Computed values

Na2ZrO3 in Cmmm by MACE-MPA-0 (machine-learned potential) → enthalpy of formation -2.58 eV/atom; vs measured: Na2ZrO3 (C2/c): formation enthalpy -1686 kJ/mol (powder, 298.15 K, hydrofluoric-acid solution calorimetry)
Hf2PtS6 in P-3m1 by MS0 (remark: doubtful: it includes the strain energy of another functional's geometry) → enthalpy of formation -1.23 eV/atom